Crystal & Symmetry & Case & lab value & Theory & Remark & Result \\
\hline
tetragonal platinous sulfide & - & - & a = 3.47, c = 6.11 Å (X-ray powder diffraction), density = 10.1 g/cm³ & DFT (r2SCAN) & - & a-axis lattice constant 3.496 angstrom; lattice parameter c 6.111 angstrom; mass per unit volume 10.10 g/cm^3; nearest-neighbor distance averaged over all atoms 2.321 angstrom; smallest first-neighbour distance of platinum 2.321 angstrom; longest center-to-vertex distance in the Pt coordination polyhedron 2.321 angstrom \\
Ca2Ag & I4/mcm & - & - & DFT (r2SCAN) & doubtful: the k-mesh, or the interpolation on it, may be too coarse & a-axis lattice constant 7.526 angstrom; lattice parameter c 6.569 angstrom \\
Mn2CoNi & I-4m2, no. 119 & - & - & DFT (PBEsol) & doubtful & a-axis lattice constant 3.482 angstrom; lattice parameter c 7.070 angstrom; mass per unit volume 8.814 g/cm^3; nearest-neighbor distance averaged over all atoms 2.462 angstrom; average distance between Mn and its 12 nearest neighbours 2.475 angstrom \\
InGaN2 & P3m1 & - & - & DFT (r2SCAN) & - & a-axis lattice constant 3.365 angstrom; lattice parameter c 5.510 angstrom; mass per unit volume 6.532 g/cm^3; nearest-neighbor distance averaged over all atoms 1.998 angstrom; smallest first-neighbour distance of gallium 1.927 angstrom; longest center-to-vertex distance in the Ga coordination polyhedron 2.030 angstrom \\
RbLi2BiBr3Cl3 & P1, no. 1 & -1% equibiaxial strain in (100) & - & DFT (r2SCAN) & - & a-axis lattice constant 6.825 angstrom; cell length b 6.740 angstrom; lattice parameter c 8.842 angstrom; mass per unit volume 3.404 g/cm^3; nearest-neighbor distance averaged over all atoms 2.677 angstrom; smallest first-neighbour distance of rubidium 3.230 angstrom \\
LiMgAs & F-43m, no. 216 & - & a = 6.181 Å (MgAgAs type) & DFT (r2SCAN) & - & a-axis lattice constant 6.157 angstrom; mass per unit volume 3.021 g/cm^3; nearest-neighbor distance averaged over all atoms 2.666 angstrom; average distance between As and its 8 nearest neighbours 2.666 angstrom \\
SiC & I212121 & at 20 GPa & SiC (4H, P63mc) at ambient pressure: density = 3.21 g/cm³ & DFT (r2SCAN) & - & a-axis lattice constant 4.224 angstrom; cell length b 4.340 angstrom; lattice parameter c 8.765 angstrom; mass per unit volume 3.315 g/cm^3; nearest-neighbor distance averaged over all atoms 1.743 angstrom; smallest first-neighbour distance of carbon 1.572 angstrom \\
InAlN2 & R3m, no. 160 & +1.6% equibiaxial strain in (10-10) & - & DFT (r2SCAN) & - & a-axis lattice constant 3.286 angstrom; lattice parameter c 16.69 angstrom; mass per unit volume 5.347 g/cm^3; nearest-neighbor distance averaged over all atoms 1.960 angstrom; smallest first-neighbour distance of nitrogen 1.872 angstrom; longest center-to-vertex distance in the N coordination polyhedron 2.208 angstrom \\
cotunnite-type calcium dihydride & - & - & a = 5.97, b = 3.602, c = 6.834 Å (150 K, diffraction, on the paper's own axes), density = 1.9 g/cm³ (298 K) & DFT (r2SCAN) & - & a-axis lattice constant 5.895 angstrom; cell length b 3.558 angstrom; lattice parameter c 6.772 angstrom; mass per unit volume 1.968 g/cm^3; nearest-neighbor distance averaged over all atoms 2.290 angstrom \\
CrMnAl & I4mm & - & - & DFT (r2SCAN) & - & a-axis lattice constant 2.843 angstrom; lattice parameter c 8.739 angstrom; mass per unit volume 6.296 g/cm^3; nearest-neighbor distance averaged over all atoms 2.408 angstrom \\
Mg3Cd3S5Se & P3m1, no. 156 & - & - & DFT (r2SCAN) & - & a-axis lattice constant 4.127 angstrom; lattice parameter c 20.04 angstrom; mass per unit volume 3.649 g/cm^3; nearest-neighbor distance averaged over all atoms 2.499 angstrom \\
TlInSeCl6 & I-4, no. 82 & - & - & DFT (r2SCAN) & - & a-axis lattice constant 7.009 angstrom; lattice parameter c 9.915 angstrom; mass per unit volume 4.165 g/cm^3; nearest-neighbor distance averaged over all atoms 2.653 angstrom; smallest first-neighbour distance of thallium 3.488 angstrom; longest center-to-vertex distance in the Tl coordination polyhedron 3.523 angstrom \\
Cu2CrS4 & I-42m, no. 121 & - & - & r2SCAN+rVV10 & - & a-axis lattice constant 5.217 angstrom; lattice parameter c 9.946 angstrom; mass per unit volume 3.771 g/cm^3; nearest-neighbor distance averaged over all atoms 2.161 angstrom; smallest first-neighbour distance of sulfur 2.125 angstrom; longest center-to-vertex distance in the S coordination polyhedron 2.250 angstrom \\
CaZn2Bi2 & C2/m & - & - & DFT (PBEsol) & - & a-axis lattice constant 7.853 angstrom; cell length b 4.542 angstrom; lattice parameter c 7.482 angstrom; mass per unit volume 7.328 g/cm^3; nearest-neighbor distance averaged over all atoms 2.860 angstrom; average distance between Ca and its 6 nearest neighbours 3.226 angstrom \\
Al2PSb & P3m1, no. 156 & at a pressure of 4 GPa & - & DFT (r2SCAN) & - & a-axis lattice constant 4.027 angstrom; lattice parameter c 6.681 angstrom; mass per unit volume 3.657 g/cm^3; nearest-neighbor distance averaged over all atoms 2.415 angstrom; smallest first-neighbour distance of phosphorus 2.344 angstrom; longest center-to-vertex distance in the P coordination polyhedron 2.416 angstrom \\
infinite-layer CaCuO2 & - & -1.6% equibiaxial strain in (110) & unstrained CaCuO2 (P4/mmm): a = 3.853, c = 3.177 Å (powder) & DFT (r2SCAN) & - & a-axis lattice constant 3.816 angstrom; lattice parameter c 3.113 angstrom; mass per unit volume 4.970 g/cm^3; nearest-neighbor distance averaged over all atoms 2.046 angstrom; smallest first-neighbour distance of copper 1.908 angstrom; longest center-to-vertex distance in the Cu coordination polyhedron 1.908 angstrom \\